Compound; Symmetry; System; Functional; Remark; Average volume per atom [Å^3/atom]; experiment
hexagonal ordered Cd₀.₅Zn₀.₅S; P-6m2, hexagonal; -; LDA; -; 23; -
hexagonal BaAgAs; P6₃/mmc, hexagonal; -; PBE; -; 29; volume 27.32 Å³/atom (diffraction)
PtHgIn; P3m1; P3m1 order with 33% unlike pairs; PET-MAD-S 1.6 (machine-learned potential); -; 22; -
NiPdSn8; C222; -; r2SCAN; -; 23; -
monoclinic Hg₂Zn₂S₃Se; Pm, monoclinic; -; PET-OMAD-S+D3(BJ) (machine-learned potential); -; 22; -
orthorhombic LuNiC₂; Amm2, orthorhombic; -; PET-OMat-S (machine-learned potential); -; 12; -
monoclinic SiO₂; C2, monoclinic; -; PBE; -; 17; SiO2 (P3221): volume 12.57 Å³/atom (diffraction)
rhombohedral ordered PdSe₀.₇₅S₁.₂₅; R3, rhombohedral; +3% biaxial strain in the (10-10) plane; PET-OMat-S (machine-learned potential); -; 19; -
YLuO3; R3c; -; PBEsol; -; 14; -
α-WO₃; P4/nmm, tetragonal; -; PBEsol; -; 14; volume 13.83 Å³/atom (diffraction)
monoclinic WMo₂S₆; Cm, monoclinic; -0.75% uniaxial strain along [010]; PBE+D3(BJ); -; 17; -
Ba3ZrHf2O9; P4/mmm; +0.5% biaxial strain in the (001) plane; PBEsol; -; 14; -
K6CTe; P-6m2; -; PBEsol; -; 38; -
InAlAs2; P3m1; -; PET-OMAD-S (machine-learned potential); -; 25; -
tetragonal PtCdSb₃; I4mm, tetragonal; -; rVV10; -; 26; -
rhombohedral CdNiS₂; R3m, rhombohedral; -; PBE; -; 21; -
rhombohedral CdTiO₃; R3c, rhombohedral; -; r2SCAN; -; 11; CdTiO3 (Pna21): volume 11.03 Å³/atom (diffraction)
monoclinic AgCu₂Ge; Pm, monoclinic; -; SevenNet-l3i5 (machine-learned potential); -; 15; -
orthorhombic ordered NbAs₀.₅P₀.₅; Imm2, orthorhombic; +0.5% biaxial strain in the (001) plane; PET-MAD-S 1.6 (machine-learned potential); -; 17; -
rhombohedral InAl₄P₃As₂; R3m, rhombohedral; -; PBE; -; 23; -
rhombohedral InGa₄P₂Sb₃; R3m, rhombohedral; +0.75% biaxial strain in the (0001) plane; PBEsol; -; 26; -
tetragonal Cu₂TlSe₂; I4/mmm, tetragonal; -; PBEsol; -; 20; -
orthorhombic AuNi₂Sn; Amm2, orthorhombic; -; PBE; -; 15; -
orthorhombic ZrVMn; Imma, orthorhombic; -; MACE-MPA-0 (machine-learned potential); -; 15; -
orthorhombic TiPdSi₂; Pmc2₁, orthorhombic; -; PBEsol; -; 15; -
tetragonal Ti₂ZrN₃; I4/mmm, tetragonal; -; revTPSS; -; 10; -
orthorhombic FeSb₂; Pnnm, orthorhombic; -1.5% biaxial strain in the (010) plane; MACE-MPA-0 (machine-learned potential); -; 20; unstrained FeSb2 (Pnnm): volume 20.32 Å³/atom (diffraction)
tetragonal ordered Sn₀.₅Ge₀.₅Se₂; I-4, tetragonal; +1.5% biaxial strain in the (001) plane; WC; doubtful: it relaxed to a cell whose proportions differ from the given one's by over 8%; 29; -
orthorhombic CoAg; Pmmn, orthorhombic; -; EAM (force field); doubtful: it relaxed to a cell whose proportions differ from the given one's by over 8%; 14; -
AlB2-type TaB2; P6/mmm; -; PBE; -; 9; volume 8.81 Å³/atom (diffraction)
TaNb3C4; P-6m2; -; LDA; -; 13; -
monoclinic Hf₂GeSiO₈; C2/m, monoclinic; -; PBEsol; -; 11; -